Calculated properties

Within DFT (PBEsol), orthorhombic RuNiGaAl in Pmmm is found to have a compression modulus of 202 GPa.
monoclinic Y6SbP2S3 in C2/m was studied in hybrid DFT (HSE06), where its compression modulus equals 85 GPa.
monoclinic VIr2Te4Se2 in Cm was studied in SevenNet-0 (machine-learned potential), where its compression modulus equals 55 GPa.
trigonal Ru4IrNi2 in P3m1 was studied in hybrid DFT (HSE06), where its compression modulus equals 317 GPa.
tetragonal IrCoPtAl in P4mm was studied in PET-OMat-S (machine-learned potential), where its compression modulus equals 199 GPa.
Within SevenNet-l3i5 (machine-learned potential), hexagonal Sc6PdSi2 in P-62m is found to have a compression modulus of 89 GPa.
Within PET-OMat-S+D3(BJ) (machine-learned potential), Hf2Pt2InSb in I-42d is found to have a compression modulus of 149 GPa.
tetragonal Y3Si2 in P4/mbm was studied in PET-OMat-S (machine-learned potential), where its compression modulus equals 73 GPa.
Within MACE-MPA-0 (machine-learned potential), HfLi4Hg in C2/m is found to have a compression modulus of 27 GPa.
HfZr3Mo2Si4 in Amm2 was studied in DFT (r2SCAN), where its compression modulus equals 174 GPa.
Within EAM (force field), TiCoCu2 in Fmmm (remark: doubtful: it relaxed to a cell whose proportions differ from the given one's by over 8%) is found to have a compression modulus of 108 GPa.
Within PET-OMat-S (machine-learned potential), Sr2Pd3P3 in Immm is found to have a compression modulus of 90 GPa.
Within PET-MAD-S 1.6 (machine-learned potential), orthorhombic SrGa2Al in Pnma is found to have a compression modulus of 51 GPa.
WC-type NbN in P-6m2 was studied in DFT (r2SCAN), where its compression modulus equals 332 GPa. Measurements on NbN (hexagonal epsilon-NbN, P63/mmc) find a bulk modulus of 360 GPa (powder, synchrotron XRD in diamond-anvil cell).
Within EAM (force field), rhombohedral Au2Ag3 in R-3m is found to have a compression modulus of 122 GPa.
tetragonal Au5Zn4Al in P4/mmm was studied in DFT (PBEsol), where its compression modulus equals 142 GPa.
orthorhombic TaCo5 in Cmmm was studied in PET-OMat-S (machine-learned potential), where its compression modulus equals 195 GPa.
monoclinic HfZrIr6Ge8 in Cm was studied in PET-OMat-S (machine-learned potential), where its compression modulus equals 141 GPa.
Within DFT (PBEsol), Sc3As2Se in Immm is found to have a compression modulus of 92 GPa.
monoclinic BaAu11Zn in C2/m was studied in DFT (PBEsol), where its compression modulus equals 125 GPa.
triclinic Au2SeCl2 in P-1 was studied in DFT (PBEsol), where its compression modulus equals 17 GPa.
tetragonal Nb2TiMoC4 in I-4m2 was studied in DFT (PBEsol), where its compression modulus equals 319 GPa.
trigonal Sr2Ni3 in P-3m1 was studied in MACE-MPA-0 (machine-learned potential), where its compression modulus equals 53 GPa.
Within DFT (PBEsol), tetragonal Li4IrO5 in I4/m is found to have a compression modulus of 84 GPa.